Task: estimate the r2SCAN+SOC result for the (001) facet of RuNb<sub>2</sub>Ta<sub>2</sub> [I4/mmm] (t<sub>film</sub> = 16.3 Å).
Answer: computed band gap E<sub>g</sub> 0.0 eV

Task: estimate the HISS result for Pd<sub>4</sub>Co [C2/m] (remark: doubtful: the cells may be in different spin or electronic states, so their differences needn't come from the stated change).
Answer: net magnetic moment μ 0.7 μB per atom

Q: What does r2SCAN+rVV10 give for the point defect Zn<sub>In</sub> in a sheet of GaInTe<sub>2</sub> (1-in-9 replacement) (remark: doubtful: the moment doesn't fit the electron count, so bands are partly filled on this k-mesh)?
A: The cell spin magnetic moment is 0.504 μB and the maximum local spin moment is 0.049 μB.

Q: What does r²SCAN give for the (110) surface of Ba2MgAu [P4/mmm] (8.5 Å film)?
A: The surface energy σ is 0.4 J m-2.

Task: estimate the HSE06 result for Ag substituting for Pd in PdF4 [I41md] (1 in 8).
Answer: energy of substitution 3.2 eV

Task: estimate the PBEsol+DMFT result for the point defect Co<sub>Ni</sub> (site 1 of 4) in Ni<sub>7</sub>Pt<sub>4</sub>Ir [P-3m1] (3.57% Co-doped).
Answer: maximum dynamically screened moment of a d shell in the paramagnetic state 1.639 μB and maximum equal-time d-shell moment 1.935 μB

Q: What does r²SCAN give for CdMgSe<sub>2</sub> [I-42d]?
A: The hole effective mass m<sub>h</sub>* harmonically averaged over directions is 0.428 m0, the VRH shear modulus G is 16.38 GPa, the VRH Young's modulus is 44.33 GPa, the elastic tensor component C<sub>11</sub> is 62.46 GPa, the elastic tensor component C<sub>12</sub> is 44.12 GPa and the elastic tensor component C<sub>13</sub> is 44.17 GPa.

Q: What does r²SCAN give for a two-dimensional structure of Mo<sub>2</sub>NbSe<sub>4</sub>Te<sub>2</sub>?
A: The N(E) within ~0.4 eV of E<sub>F</sub> is 0.459 states/eV per atom.

Task: estimate the HSE06 result for the point defect Mn<sub>Al</sub> in AlGaNP [Pmn2<sub>1</sub>] (25% Mn-doped).
Answer: computed HOMO-LUMO energy gap ΔE<sub>HL</sub> 0.000 eV, cell spin magnetic moment 4 μB and maximum local spin moment 3.927 μB

Q: What does r2SCAN+rVV10 give for Pd substituting for Ti in 1T-TiS2 [P-3m1] (1 in 9)?
A: The unit cell dimension a is 3.407 Å, the c-axis lattice parameter is 5.757 Å, the mean distance between the dopant and its 6 nearest neighbours is 2.411 Å and the relative change in mean atomic volume is 0.111 %.

Task: estimate the HSE06+D3(BJ) result for N substituting for S in SbSI [C2/m] (1 in 12) (remark: doubtful: it includes the strain energy of another functional's geometry).
Answer: energy of substitution 3.1 eV

Task: estimate the r²SCAN result for In<sub>2</sub>Mn<sub>2</sub>Nb<sub>3</sub>Ta [I4/mmm].
Answer: formation enthalpy 0.1 eV per atom

Q: What does HISS give for the (001) facet of TaTi<sub>2</sub>Ge<sub>6</sub> [C222] (t<sub>film</sub> = 20.2 Å) (remark: doubtful: it includes the strain energy of another functional's geometry)?
A: The surface energy σ is 1.9 J m-2.

Task: estimate the r2SCAN+rVV10 result for the point defect Ru<sub>W</sub> in Al<sub>5</sub>W [P6<sub>3</sub>22] (1-in-6 replacement).
Answer: energy of substitution -0.8 eV

Q: What does rigid-ion Morse (force field) give for TiZrMg<sub>2</sub>O<sub>6</sub> [R3]?
A: The Debye temperature (elastic) is 716.6 K.

Q: What does GAM give for the point defect In<sub>Au</sub> (site 4 of 5) in AlAu<sub>14</sub>Mg [P4/mmm] (1-in-28 replacement) (remark: doubtful: the k-mesh, or the interpolation on it, may be too coarse)?
A: The N(E) within ~0.4 eV of E<sub>F</sub> is 0.310 states/eV per atom.

Q: What does r²SCAN give for the (110) surface of Nb3Ir4Zn [P4/mmm] (6.1 Å film)?
A: The surface energy σ is 2.6 J m-2.

Task: estimate the LDA result for the (10-10) facet of In<sub>2</sub>CuNi<sub>2</sub> [P-3m1] (t<sub>film</sub> = 10.7 Å).
Answer: N(E) within ~0.2 eV of E<sub>F</sub> 0.560 states/eV per atom

Q: What does r²SCAN give for the point defect Pd<sub>Ir</sub> (site 1 of 3) in Ir<sub>4</sub>ScLa<sub>2</sub>Sb<sub>3</sub> [C222] (1-in-12 replacement)?
A: The N(E) within ~0.4 eV of E<sub>F</sub> is 0.598 states/eV per atom.

Q: What does SevenNet-l3i5+D3(BJ) (machine-learned potential) give for Sr2ZrSnO6 [P21/c]?
A: The formation enthalpy is -2.9 eV per atom.

Q: What does HSE06 give for the point defect Se<sub>Mo</sub> in wolframite-type nickel(II) molybdate (1-in-4 replacement) (remark: not the ground state)?
A: The computed largest spacing between adjacent energy levels near the Fermi level is 2.892 eV, the computed HOMO-LUMO energy gap ΔE<sub>HL</sub> is 2.892 eV, the cell spin magnetic moment is 8 μB and the maximum local spin moment is 1.748 μB.
In experiments on undoped NiMoO4 (P2/c), the band gap is 1.7 eV (polycrystal, 295 K, optical reflectance edge).

Q: What does GW (G0W0@r2SCAN) give for a two-dimensional structure of SnZrSe<sub>4</sub> [Cmc2<sub>1</sub>] (1-layer-thick film)?
A: The computed band gap E<sub>g</sub> is 2.1 eV.

Task: estimate the GFN1-xTB (tight binding) result for In<sub>2</sub>Al<sub>2</sub>GaBP<sub>6</sub> [Cm].
Answer: atomic volume 21 A^3/atom

Task: estimate the r²SCAN result for Ir<sub>2</sub>V<sub>6</sub>TiZr<sub>3</sub> [R3m].
Answer: density ρ 8.692 g/cm^3, average nearest-neighbor distance ⟨d<sub>NN</sub>⟩ 2.710 Å, unit cell dimension a 5.137 Å, c-axis lattice parameter 25.37 Å, mean bond length at the Zr site for 16-fold coordination 3.058 Å and mean bond length at the Ti site for 16-fold coordination 3.040 Å